First-principles data

Formula & Space group & Case & measured & Method & Bulk modulus B$_{0}$ [GPa] \\
\hline
cubic AlCo & Pm-3m & at the lattice parameters of RuAl & unstrained AlCo (Pm-3m): bulk modulus = 162 GPa & r2SCAN meta-GGA & 64 \\
Co6IrNi & P-6m2 & - & - & PET-OMat-S (machine-learned potential) & 177 \\
orthorhombic TiScLa$_{2}$ & Pmm2 & - & - & PET-OMat-S (machine-learned potential) & 34 \\
cubic InAlV$_{6}$ & Pm-3 & - & - & SevenNet-l3i5 (machine-learned potential) & 140 \\
orthorhombic InBPAs & Ima2 & - & - & PET-OMat-S (machine-learned potential) & 83 \\
KYF4 & R-3m & - & - & SevenNet-0 (machine-learned potential) & 51 \\
orthorhombic TaTiGe$_{2}$Si$_{2}$ & F222 & - & - & MACE-MPA-0 (machine-learned potential) & 182 \\
CdHgSTe & Pmm2 & - & - & DFT (PBE) & 42 \\
trigonal Al$_{2}$Ta$_{3}$Hf$_{3}$C$_{4}$ & P3m1 & - & - & MACE-MPA-0 (machine-learned potential) & 189 \\
monoclinic Al$_{2}$InYN$_{4}$ & P2/m & - & - & PET-OMAD-S (machine-learned potential) & 194 \\
Ac2ZnHg & Fm-3m & - & - & r2SCAN meta-GGA & 47 \\
monoclinic InSc$_{3}$Y$_{2}$As$_{6}$ & Cm & - & - & PET-OMat-S (machine-learned potential) & 74 \\
tetragonal WO$_{2}$ & P4$_{2}$/mnm & at the lattice parameters of SnO$_{2}$ & - & PET-OMAD-S (machine-learned potential) & 174 \\
trigonal Cd$_{3}$HgS$_{3}$Se & P3m1 & - & - & Stillinger-Weber (force field) & 59 \\
half-Heusler BiNiLu & - & - & - & DFT (PBE) & 83 \\
cubic InN & - & - & InN (P63mc): bulk modulus = 125.5 GPa (powder, x-ray diffraction in a diamond-anvil cell) & PET-OMAD-S (machine-learned potential) & 131 \\